Calculated properties

According to PET-MAD-S 1.6+D3(BJ) (machine-learned potential), Sc2Si4O11 (P-1) (at 6 GPa) has a volume of 12.9 Å³ per atom.

At the SevenNet-0 (machine-learned potential) level, SrPd5Ga2 (Immm) ((100) in-plane biaxial strain of -1.2%) shows a volume of 18.3 Å³ per atom.

At the HSE06+D3(BJ) level, C4N5S3 (P-1) (at 4.5 GPa) shows a volume of 11.4 Å³ per atom. In experiments on C4N5S3 (P-1) at ambient pressure, the volume is 14.26 Å³/atom (293 K, diffraction).

According to DFT (r2SCAN), V2MoSe6 (P-1) (ordered, space group C2/m) has a computed bandgap of 0.00 eV.

At the PBEsol+DMFT level, HfZrTi2As2 (I4mm) shows a maximum PM-phase persistent d-shell moment of 0.204 μB, an instantaneous d-shell moment (maximum over sites) of 1.642 μB and a quasiparticle mass enhancement of 1.190.

At the HSE06+D3(BJ) level, Al2SnSi3O11 (P1) shows a computed direct band gap of 4.196 eV.

At the MACE-MPA-0 (machine-learned potential) level, HfGaS2 (R-3m) shows a volume of 26.0 Å³ per atom.

At the vdW-DF2 level, RbNaRuF6 (P312) shows a maximum site-projected spin moment of 1.546 μB.

At the DFT (PBEsol) level, SrGeF6 (Fm-3m) shows a Hill-averaged Poisson ratio of 0.336.

According to rVV10, YFeC2 (P4/nmm) has a heat of formation of -0.26 eV atom⁻¹.

At the hybrid DFT (HSE06) level, BaSrHfS4 (Cmmm) ((001) in-plane biaxial strain of -0.5%) shows a computed bandgap of 1.49 eV.

According to hybrid DFT (HSE06), Sr3Ru2O7 (I4/mmm) ((110) in-plane biaxial strain of -2%) has a density of states N(E) averaged over approximately EF ± 0.4 eV of 0.155 states/eV per atom, a spin polarization near the Fermi level of -95.79 % and a maximum site-projected spin moment of 1.245 μB.